Li₇Sr₈Mg₃Ga₈Al₁₄N₃₁ (P1); DFT-r2SCAN; heat of formation: -1.08 eV per atom
HfGe₂ (hafnium digermanide) (Pmmn), interstitial He atom; DFT-r2SCAN; binding energy Eb of one inserted He atom: -2.35 eV; change in cell volume induced by one extra helium atom: 7.0 Å^3; ΔM_tot of the cell on adding one He atom: 0.00 μ_B
SrO (strontium oxide) (P6₃/mmc); DFT-HSE06; heat of formation: -2.73 eV per atom; vs experimental value: SrO (Fm-3m): formation enthalpy -592 kJ/mol (298 K, Kubaschewski thermochemical tables)
K₂NbF₇ (potassium heptafluoroniobate) (P2₁/c); DFT-r2SCAN; total magnetic moment per atom: 0.00 μB per atom
SrBe₂N₂ (I4/mcm); DFT-HSE06; theoretical Eg: 3.07 eV
Mo₂O₃ (molybdenum(III) oxide) (R3̄c); r2SCAN+U; max. atomic moment: 1.70 μ_B; spontaneous magnetization: 0.00 T; FM stabilisation energy against the most favourable competing order: -203 meV per magnetic atom
AcNbO₄ (Cc); DFT-HSE06; heat of formation: -3.24 eV per atom
Ba₄As₃ (I4̄3d), face: (1 0 0); PBEsol, with faces that a learned potential relaxed and DFT didn't; formation energy of a 5 nm nanoparticle from MLIP-relaxed slabs (no DFT relaxation): -0.964 eV per atom
Dy4O5Se (P-3m1); DFT-r2SCAN (remark: 4f moments left out); total magnetic moment per atom: 0.00 μB per atom
NaSrSbO₄ (P2₁/c); DFT-HSE06; theoretical Eg: 4.36 eV
ScMo₃ (P3m1), (101̄3)-oriented surface; DFT-r2SCAN; E_surf: 2.41 J/m^2
Nd₂CuGa₃ (P6/mmm); DFT-r2SCAN; shear modulus G: 41 GPa; E: 104 GPa
Hf₄TaN₅ (I4/m); DFT-r2SCAN; incompressibility: 293 GPa
Mg₃ZnO₄ (P6₃mc); DFT-HSE06; heat of formation: -2.42 eV per atom
Be2BPN4 (I-4); DFT-PBEsol; shear modulus G: 226 GPa; E: 530 GPa
Cd₃Zn₂TeSe₄ (Imm2); r2SCAN+rVV10; total magnetic moment per atom: 0.00 μB per atom